{"formula": "PtPdSi2 (100)", "sg": "Pmn21, #31", "case": "5.4 Å film", "xc": "r²SCAN", "remark": "doubtful: it includes the strain energy of another functional's geometry", "surface energy per unit area [J/m²]": 1.48}
{"formula": "cubic Laves phase ZrZn2", "case": "neutral zirconium monovacancy, 24-atom cell", "xc": "GGA-PBEsol", "remark": "doubtful", "mean density of states in a window of roughly ±0.4 eV centred on E_F [states/eV per atom]": 0.745}
{"formula": "infinite-layer CaCuO2", "xc": "GGA-PBE", "unit-cell parameter a [Å]": 3.876, "c-axis lattice parameter [Å]": 3.201, "experiment": "a = 3.853, c = 3.177 Å (powder)"}
{"formula": "TiS2 (titanium disulfide)", "sg": "P-3m1, #164", "case": "isolated sheet, 4 layers", "xc": "LDA", "cleavage energy [J/m²]": 0.40}
{"formula": "Si5C", "sg": "I-4m2", "xc": "GGA-PBEsol", "formation energy from the elements [eV/atom]": 0.23}
{"formula": "Al3In", "sg": "R-3m", "case": "under -1.5% of biaxial strain in the (111) plane", "xc": "GGA-PBE", "unit-cell parameter a [Å]": 5.923, "c-axis lattice parameter [Å]": 7.462}
{"formula": "LiC", "sg": "Immm, #71", "case": "neutral lithium self-interstitial, 32-atom cell, Li-rich", "xc": "GGA-PBE", "defect formation energy [eV]": 0.52}
{"formula": "InGaSeTe", "sg": "Cm", "case": "sheet, 1 layer", "xc": "PBE+D3(BJ)", "ionization energy [eV]": 5.45}
{"formula": "HfSiO4", "sg": "I41/amd", "case": "(110) surface, 11.6 Å film", "xc": "GGA-PBEsol", "ionization energy [eV]": 7.93}
{"formula": "ordered BiSbS1.5Te1.5", "sg": "Cm, #8", "xc": "PBE+D3(BJ)", "average volume per atom [Å³/atom]": 28.5}
{"formula": "ZnPS3", "sg": "C2/m, #12", "case": "substitutional chlorine on the sulfur site (site 1 of 2), 1 in 18", "xc": "rev-vdW-DF2", "remark": "doubtful: a label or description may not fit the structure that was computed", "average distance from the impurity site to its closest neighbour [Å]": 2.493}
{"formula": "scheelite-type strontium molybdate (001)", "sg": "I41/a, #88", "case": "9.1 Å film", "xc": "r²SCAN", "calculated electronic band gap [eV]": 4.14}
{"formula": "rutile ruthenium(IV) oxide (100)", "case": "11.2 Å film", "xc": "SevenNet-l3i5 (machine-learned potential)", "surface energy per unit area [J/m²]": 1.41}
{"formula": "HfSeTe", "case": "substitutional chlorine on the tellurium site in a sheet, 14.3% Cl", "xc": "GGA-PBE", "thickness t measured between outermost atomic centres [Å]": 3.402, "mean distance between the dopant and its 3 nearest neighbours [Å]": 2.703, "relative variation of the area per atom [%]": -1.815}
{"formula": "GeSe2 (germanium diselenide)", "sg": "Fdd2, #43", "case": "(010) surface plane, 16.1 Å film", "xc": "GGA-PBE", "EA [eV]": 4.68}
{"formula": "ordered Si0.5Sn0.5 (0001)", "sg": "P-6m2, #187", "case": "21.1 Å film, hydrogen-capped", "xc": "r2SCAN+rVV10", "ionization energy [eV]": 4.52}
{"formula": "ordered Hf0.5Ti0.5TaSi4", "sg": "Pm, #6", "case": "neutral antisite tantalum on the silicon sublattice (site 3 of 8), 24-atom cell, from the pure elements", "xc": "GGA-PBE", "defect formation energy [eV]": 1.43}
{"formula": "Ga2AlAs3 (11-20)", "sg": "P3m1, #156", "case": "8.0 Å film", "xc": "GGA-PBEsol", "EA [eV]": 4.16}
{"formula": "rhombohedral antimony triselenide", "case": "neutral antimony monovacancy, 35-atom cell", "xc": "r2SCAN+D4", "calculated largest eigenvalue gap in the neighborhood of the Fermi level [eV]": 0.244, "calculated electronic gap between occupied and empty levels [eV]": 0.000, "experiment": "undoped Sb2Se3 (orthorhombic, Pnma): band gap = 1.2 eV (0 K, approximate)"}
{"formula": "SnGe2SiO8", "sg": "P-1", "xc": "GGA-PBEsol", "unit-cell parameter a [Å]": 4.474, "lattice parameter b [Å]": 5.302, "c-axis lattice parameter [Å]": 5.303, "crystallographic density D_x [g/cm3]": 6.023, "average nearest-neighbor distance ⟨d_NN⟩ [Å]": 1.844, "avg. distance from Ge to its 6 NNs [Å]": 1.906}
{"formula": "cubic Mo4GaS8", "xc": "LDA", "net magnetic moment μ [μ_B/atom]": 0.01}
{"formula": "ordered Hf0.25Zr0.25Ti0.5N", "sg": "C2/m, #12", "case": "neutral hafnium monovacancy, 32-atom cell, from the pure elements", "xc": "r2SCAN+SOC", "remark": "doubtful: it includes the strain energy of another functional's geometry", "defect formation energy [eV]": 2.07}
{"formula": "CaF2-type cobalt disilicide (111)", "case": "12.4 Å film", "xc": "LDA", "remark": "doubtful: it includes the strain energy of another functional's geometry", "surface energy per unit area [J/m²]": 1.75}
{"formula": "LuAl3 (0001)", "sg": "P63/mmc, #194", "case": "4.6 Å film", "xc": "LDA", "WF [eV]": 3.76}